| Formula | Symmetry | expt. | Functional | Result |
|---|---|---|---|---|
| EuCdGeS4 | Ama2 | - | r²SCAN | a-axis lattice constant 10.234 angstrom; unit cell dimension b 10.154 angstrom |
| monoclinic Li2CO3 | - | a = 8.345, b = 4.975, c = 6.16 Å (4 K, neutron powder diffraction, on the paper's own axes) | rev-vdW-DF2 | a-axis lattice constant 8.378 angstrom; unit cell dimension b 5.001 angstrom; unit-cell parameter c 6.164 angstrom; unit cell parameter beta 114.56 ° |
| cubic Hf3N4 | I-43d | a = 6.701 Å (Th3P4 type) | HSEsol | a-axis lattice constant 6.641 angstrom |
| rock-salt TiN | Fm-3m | a = 4.24 Å (cubic, 298 K) | revTPSS | a-axis lattice constant 4.231 angstrom |
| defect chalcopyrite HgIn2Te4 | - | a = 6.186, c = 12.37 Å (defect chalcopyrite, 298 K, structure assignment uncertain) | PBEsol | a-axis lattice constant 6.232 angstrom; unit-cell parameter c 12.398 angstrom |
| K3Mo10O30 | C2/m | - | BLYP | a-axis lattice constant 19.565 angstrom; unit cell dimension b 7.624 angstrom; unit-cell parameter c 10.551 angstrom; unit cell parameter beta 121.04 ° |
| TlAsS2 | P21/c, monoclinic | - | HSE06 | a-axis lattice constant 6.287 angstrom; unit cell dimension b 11.542 angstrom; unit-cell parameter c 12.864 angstrom; unit cell parameter beta 104.57 ° |
| Nb5Ga3 | I4/mcm, tetragonal | a = 10.306, c = 5.07 Å (W5Si3 type) | LAK | a-axis lattice constant 10.457 angstrom; unit-cell parameter c 5.133 angstrom |
| tetragonal Mn2B | I4/mcm | a = 5.148, c = 4.208 Å (diffraction) | r2SCAN+rVV10 | a-axis lattice constant 5.085 angstrom; unit-cell parameter c 4.215 angstrom |
| greenockite (CdS) | - | a = 4.16, c = 6.76 Å (wurtzite, 300 K) | HSE06+D3 | a-axis lattice constant 4.114 angstrom; unit-cell parameter c 6.692 angstrom |
| zinc-blende CuCl | - | a = 5.406 Å (γ, cubic, 298 K) | PBE+D3 | a-axis lattice constant 5.336 angstrom |
| L12 TiRh3 | - | a = 3.821 Å (AuCu3 type) | r2SCAN+D4 | a-axis lattice constant 3.810 angstrom |
| pyrite-type OsTe2 | - | a = 6.38 Å (C2 (pyrite type), diffraction) | r²SCAN | a-axis lattice constant 6.437 angstrom |
| Cs2NaBiCl6 | Fm-3m, cubic | a = 10.843 Å (298 K, diffraction) | AM05 | a-axis lattice constant 10.986 angstrom |
| zinc-blende InP | F-43m | a = 5.87 Å (300 K) | RPBE | a-axis lattice constant 6.017 angstrom |
| chalcopyrite AgAlS2 | - | a = 5.707, c = 10.28 Å (chalcopyrite, 298 K) | B3LYP | a-axis lattice constant 5.825 angstrom; unit-cell parameter c 10.523 angstrom |